tetragonal SiS2 (I-42d), (110) surface, 6.0 Å film
functional: PBE+D3(BJ)
E_vac − E_CBM: 4.5 eV

trigonal Ga2NAs (P3m1), (11-20) face, d_slab = 3.6 Å
functional: r²SCAN
E_vac − E_CBM: 3.1 eV

chalcopyrite copper thiogallate, (110) face, d_slab = 9.4 Å
functional: r²SCAN
E_vac − E_CBM: 3.7 eV

BiSbSe2Te (R3m), sheet, 2 layers
functional: r²SCAN+D3(BJ)
E_vac − E_CBM: 4.7 eV

β-platinous iodide (P2_1/c), (010) face, d_slab = 12.8 Å
functional: HSE06@PBE
E_vac − E_CBM: 5.0 eV

CdHgSe2, (11-20)-oriented slab, approximately 9 Å thick, with Te on the outermost Se sites
functional: GGA-PBEsol
E_vac − E_CBM: 4.3 eV

wurtzite indium mononitride (P6_3mc), (11-20) face, d_slab = 5.4 Å
functional: PBE+D3(BJ)
E_vac − E_CBM: 4.8 eV
experiment: InN (P63mc): electron affinity = 5.8 eV (approximate value)

cubic indium monophosphide (F-43m), (110) face, d_slab = 16.8 Å
functional: GGA-PBE
E_vac − E_CBM: 4.3 eV
experiment: electron affinity = 4.4 eV ((110) face, derived from the photoelectric threshold)

CdCl2, sheet
functional: r²SCAN
E_vac − E_CBM: 3.6 eV

GaAl2Sb3 (P3m1), (11-20) surface, 4.3 Å film
functional: r²SCAN+rVV10
E_vac − E_CBM: 3.7 eV

rhombohedral TiNiCl6 (R3), two-dimensional (2D) nanosheet, 2 layers thick
functional: rev-vdW-DF2
E_vac − E_CBM: 5.8 eV

rhombohedral SnPbSSe (R3m), (11-20) face, d_slab = 6.3 Å
functional: GGA-PBEsol
E_vac − E_CBM: 4.0 eV

γ-copper monoiodide (F-43m), (110) face, d_slab = 19.0 Å
functional: GGA-PBEsol
E_vac − E_CBM: 3.2 eV
experiment: CuI (F-43m): electron affinity = 3 eV

rhombohedral B2NP (R3m), (11-20) face, d_slab = 8.6 Å
functional: HSE06@PBE
E_vac − E_CBM: 4.1 eV

wurtzite boron monophosphide, (11-20) face, d_slab = 9.5 Å
functional: HSEsol
E_vac − E_CBM: 4.1 eV

rhombohedral GaIn4P2As3 (R3m), (11-20) face, d_slab = 6.3 Å
functional: GGA-PBEsol
E_vac − E_CBM: 4.7 eV